- AlNb<sub>5</sub>Sn<sub>3</sub> [Cmcm, #63]: DFT (r2SCAN) average volume per atom 19.0 Å^3/atom
- Rb2Pd2Pt [P-3m1]: DFT (r2SCAN) average volume per atom 37.6 Å^3/atom
- CsCl-type BeRh: DFT (PBE) average volume per atom 10.8 Å^3/atom
- LaRu<sub>4</sub>Th [P-3m1, #164]: DFT (PBE) average volume per atom 18.9 Å^3/atom
- BCl<sub>2</sub>Ti<sub>2</sub> [R-3m, #166]: rev-vdW-DF2 average volume per atom 16.1 Å^3/atom
- Ga2 Nd1 Ni1 [Cmmm]: DFT (r2SCAN) average volume per atom 18.9 Å^3/atom; vs lab value: volume = 19.02 Å³/atom (diffraction)
- Ac4Rh3P [Pm-3m]: r2SCAN+rVV10 average volume per atom 27.9 Å^3/atom
- CdF<sub>4</sub>Pb [P4/mmm, #123]: DFT (r2SCAN) average volume per atom 15.0 Å^3/atom
- AuS<sub>2</sub>Sc [P6<sub>3</sub>/mmc, #194]: r2SCAN+rVV10 average volume per atom 22.4 Å^3/atom
- aluminium orthovanadate [R32, #155]: r2SCAN+rVV10 average volume per atom 19.0 Å^3/atom
- LaPPt [P6<sub>3</sub>/mmc, #194]: DFT (r2SCAN) average volume per atom 21.2 Å^3/atom
- body-centered cubic molybdenum: DFT (PBE) average volume per atom 15.8 Å^3/atom; vs lab value: volume = 15.59 Å³/atom (diffraction)
- InNZr<sub>2</sub> MAX phase: r2SCAN+rVV10 average volume per atom 17.3 Å^3/atom
- B<sub>2</sub>F<sub>2</sub>H<sub>10</sub>Sr<sub>3</sub> [P2<sub>1</sub>/c, #14]: DFT (r2SCAN) average volume per atom 11.0 Å^3/atom
- Ba<sub>2</sub>Se<sub>4</sub>Si [P2<sub>1</sub>/m, #11]: DFT (r2SCAN) average volume per atom 30.9 Å^3/atom
- tantalum oxide phosphate [Cc, #9]: DFT (r2SCAN) average volume per atom 12.7 Å^3/atom; vs lab value: TaO(PO4) (P21/c): volume = 14.08 Å³/atom (diffraction)
- Pd<sub>2</sub>Ta [Immm, #71]: DFT (r2SCAN) average volume per atom 15.5 Å^3/atom; vs lab value: volume = 15.36 Å³/atom (diffraction)
- AsOPa [P4/nmm, #129]: DFT (r2SCAN) average volume per atom 17.2 Å^3/atom
- PbCuI3 [P-3m1]: r2SCAN+rVV10 average volume per atom 35.3 Å^3/atom
- CuNdO<sub>2</sub> [R-3m, #166]: DFT (r2SCAN) average volume per atom 17.2 Å^3/atom; vs lab value: volume = 16.99 Å³/atom (diffraction)
- RhYZn [Pnma, #62]: r2SCAN+rVV10 average volume per atom 18.4 Å^3/atom
- S<sub>4</sub>TaTi [C2/m, #12]: r2SCAN+rVV10 average volume per atom 19.4 Å^3/atom
- BaNaSb [Pnma, #62]: r2SCAN+rVV10 average volume per atom 34.5 Å^3/atom
- Be<sub>5</sub>Hf<sub>2</sub>LaY [P-3m1, #164]: DFT (r2SCAN) average volume per atom 17.8 Å^3/atom
- Ca3Ag2Si4 [P-62m]: DFT (r2SCAN) average volume per atom 21.7 Å^3/atom
- Ag<sub>2</sub>O<sub>7</sub>U<sub>2</sub> [Imma, #74]: DFT (r2SCAN) average volume per atom 15.5 Å^3/atom
- Se<sub>4</sub>Tl<sub>2</sub>Zn<sub>3</sub> [Amm2, #38]: r2SCAN+rVV10 average volume per atom 25.4 Å^3/atom
- CoSb<sub>2</sub>Y [C2/c, #15], ISPIN = 1: DFT (r2SCAN) average volume per atom 22.4 Å^3/atom
- ZrSn5S12 [P2/m]: HSE06+D3 average volume per atom 21.8 Å^3/atom
- In3Te2Se2 [R-3m]: optB86b-vdW average volume per atom 28.0 Å^3/atom
- Al<sub>3</sub>Cs<sub>2</sub>F<sub>12</sub>Li [R-3m, #166]: DFT (r2SCAN) average volume per atom 13.6 Å^3/atom; vs lab value: volume = 13.71 Å³/atom (diffraction)
- RbTl2F3 [C2/c]: r2SCAN+rVV10 average volume per atom 24.7 Å^3/atom